First-principles data

| compound | symmetry | functional | shear modulus [GPa] | Young's modulus [GPa] | lab value |
|---|---|---|---|---|---|
| TbS2 (terbium disulfide) | #129 | r2SCAN+rVV10 | 51 | 131 | - |
| nordenskiöldine (CaSn(BO3)2) | - | r2SCAN | 64 | 165 | - |
| Sb2AsS2 | #12 | r2SCAN+D4 | 21 | 52 | - |
| zinc-blende SnGe | - | r2SCAN+rVV10 | 36 | 89 | - |
| V2(SO4)3 (vanadium(III) sulphate) | #14 | r2SCAN+U | 41 | 99 | - |
| CaMg2H6 | #123 | r2SCAN+rVV10 | 27 | 67 | - |
| YRh3B2 | #191 | r2SCAN | 114 | 293 | - |
| Zr9C2N4 | #165 | r2SCAN | 100 | 257 | - |
| Mg4Te3S | #160 | r2SCAN+rVV10 | 14 | 38 | - |
| HfTi3N4 | #65 | r2SCAN | 190 | 467 | - |
| FeTi2O2(PO4)2 | #14 | r2SCAN+U | 47 | 122 | - |
| ScAgAl2 | #123 | r2SCAN | 61 | 150 | - |
| LiAuS | #70 | r2SCAN+rVV10 | 13 | 35 | - |
| GeV2O7 | #205 | r2SCAN | 42 | 103 | - |
| MgCrO4 | Cmcm | r2SCAN | 48 | 118 | - |
| CaCu3Zn2 | #191 | r2SCAN | 42 | 109 | - |
| rock-salt niobium mononitride | - | r2SCAN | 134 | 353 | shear modulus = 165 GPa (Voigt average of elastic constants measured by neutron scattering), Young's modulus = 360 GPa (cubic, 298 K) |
| Li4YAs2 | #166 | r2SCAN | 46 | 107 | - |
| MnFe6Ga6 | #71 | PBEsol | 78 | 199 | - |
| BaLaCuSe3 | #62 | r2SCAN | 24 | 61 | - |
| ErFe4B | P6/mmm | r2SCAN | 92 | 231 | - |
| Ba4Nb2WO12 | #166 | r2SCAN | 57 | 146 | - |
| PtVO4 | I41md | r2SCAN | 106 | 280 | - |
| SrNiAl4 | Cmcm | r2SCAN | 57 | 135 | - |